Simulation summary

[Eliashberg theory (on r2SCAN's linear response, with PBEsol's spin-orbit correction)] Mo2Re (P-3m1, trigonal), spin-orbit: if heavy: clean-limit coherence length (r2SCAN, with any SOC correction) = 32 nm, relative width of the superconducting gap distribution on the Fermi surface in r2SCAN, with any spin-orbit coupling correction = 36 %, λ⟨ω²⟩ (r2SCAN, with any SOC correction) = 391 meV²
[r2SCAN+U] CaO4V2 (P21, monoclinic): cell volume per atom = 12.0 A^3/atom [lab value: CaO4V2 (Pnma): volume 10.54 Å³/atom (diffraction)]
[HSE] Mg2O8Pt3 (P63mc, hexagonal): computed band gap = 2.99 eV
[r2SCAN+rVV10] BaHfSe3 (Pbca, orthorhombic): computed Eg (direct) = 0.33 eV
[r²SCAN] Ti2NbSe (P4/nmm) (remark: the magnetic order is undecided): largest local moment = 0.30 μ_B, saturation magnetisation μ_0M_s = 0.00 T, unsigned degree of spin polarisation at EF = 0.00 %, ferromagnetic stabilization energy relative to the lowest competing magnetic order = -1 meV per magnetic atom
[r²SCAN] N5Ti3 (P4/mmm, tetragonal): maximum phonon frequency ω_max at the Gamma point (no NAC) = 2090 cm-1, min. optical phonon freq. = 160 cm-1, RMS phonon frequency = 565 cm-1
[HSE] Pb5S4Te (I4/m, tetragonal): computed band gap = 0.81 eV
[DFT-LDA] Th2AsI2 (R-3m): rigidity modulus = 12 GPa, elastic modulus = 33 GPa
[r2SCAN+U] La2Gd2Cu2MnO10 (P21/c) (remark: the magnetic order is undecided): magnetic moment = 0.00 Bohr magnetons per atom
[r2SCAN+rVV10] α-NbO2: magnetic moment = 0.00 Bohr magnetons per atom
[HSE] BiH2Mn2SbSr2 (P4mm, tetragonal) (remark: with a line 89% as strong at 732 cm⁻¹): HSE06 frequency of the most intense IR mode = 786 cm-1
[r²SCAN] LiOsPt (P3m1, trigonal): formation energy from the elements = -0.32 eV atom⁻¹
[r²SCAN] Au2K3 (P42/mnm, tetragonal): formation energy from the elements = -0.27 eV atom⁻¹
[r²SCAN] BHO2 (P1, triclinic): energy relative to competing phases = 57 meV per atom
[HSE] Ga2Se5 (Pnn2, orthorhombic): formation energy from the elements = -0.48 eV atom⁻¹
[r²SCAN] BCu2PmS4 (Ama2, orthorhombic) (remark: 4f levels left out): computed band gap = 0.95 eV
[r²SCAN] CaNa9O14PdSc4Tl (P-1, triclinic): magnetic moment = 0.00 Bohr magnetons per atom
[r²SCAN] Ba4GaN4Zn (Cmmm, orthorhombic): principal EFG component Vzz at Ga = -23.68 10²¹ V/m², asymmetry parameter of the electric field gradient at the gallium site = 0.09, NQR frequency ν_NQR of gallium-69 = 49.01 MHz, Ga-69 QCC = 97.89 MHz
[HSE] OS3Zn4 (P-43m, cubic): BTE-calculated a-axis lattice thermal conductivity κL at room temperature at the HSE06 level = 21.01 W/(m K), bb component of the lattice thermal conductivity tensor at room temperature (BTE with HSE06 force constants) = 21.01 W/(m K), c-axis κl at room temperature obtained by solving the BTE at the HSE06 level = 21.01 W/(m K), Λ at κ_cum/κL = 0.5 (HSE06 phonon BTE, 300 K) = 241.7 nm, orientation-averaged phonon thermal conductivity at room temperature excluding phonon-isotope scattering (BTE with the HSE06 hybrid functional) = 21.86 W/(m K), τ_4ph⁻¹/τ_tot⁻¹ for heat-carrying phonons at room temperature (HSE06, Boltzmann equation) = 15.8 %
[r²SCAN] GeSnTe2Th2 (Pmm2, orthorhombic): K0 = 78 GPa
[Boltzmann equation in the hybrid HSE06] Ba2CuO3 (Immm): coherence fraction κC/κL at room temperature (HSE06, BTE) = 4.46 %, average phonon linewidth-to-frequency ratio at room temperature from the Boltzmann transport equation with HSE06 = 3.29 %
[r2SCAN+D4] BiScAlTe3 (R-3m): formation energy from the elements = -0.78 eV atom⁻¹
[r²SCAN] B5Sc2Ti (Cmcm, orthorhombic): density = 3.91 g/cc, energy relative to competing phases = 48 meV per atom, crystal binding energy relative to isolated atoms = 6.34 eV atom⁻¹, D(EF) = 0.31 per eV per atom
[r2SCAN+rVV10] Mo2Tc (P42/mmc), (102) surface: surface energy γ = 3.54 J/m²
[r2SCAN+rVV10] Be3Al9C3N7 (R3m), temperature: 300: LTC in the direction of easiest heat flow at room temperature from the phonon Boltzmann equation at the r2SCAN level = 65.32 W/(m K), isotopically pure average lattice thermal conductivity at room temperature (r2SCAN, BTE) = 57.15 W/(m K), relative weight of four-phonon processes in the scattering of heat-conducting phonons at room temperature (r2SCAN Boltzmann transport) = 4.1 %, phonon mean-free-path at a normalised accumulated thermal conductivity of 0.5 at room temperature (Peierls–Boltzmann equation, r²SCAN) = 85.0 nm, lattice thermal conductivity along the a axis at room temperature from the Boltzmann transport equation with r2SCAN = 65.32 W/(m K), phonon thermal conductivity along b at room temperature from r²SCAN Boltzmann transport calculations = 65.32 W/(m K)
[r2SCANh, of the electrons alone, at long wavelengths] NaNbO3 (R-3c, rhombohedral): birefringence = 0.357, optical refractive index = 1.888
[r²SCAN] BiFe2GdO6 (R3, rhombohedral): cell volume per atom = 12.0 A^3/atom
[r²SCAN] Dy2MgN6Ta2W (001) (Cmcm, orthorhombic): work function Φ = 2.93 eV
[r2SCAN+D4] AlGeSe (R-3m): cell volume per atom = 24.3 A^3/atom
[r2SCAN, static, by perturbation theory] BNbO6Te (P3, trigonal): static powder d_eff = 9.52 pm/V, maximum static SHG coefficient for parallel polarizations = 12.43 pm/V
[r2SCAN+rVV10] Ge4P2Zn (I41/amd, tetragonal): formation energy from the elements = -0.12 eV atom⁻¹
[r²SCAN] Al7GeSc3Zn (Pmmm, orthorhombic): rigidity modulus = 70 GPa, elastic modulus = 168 GPa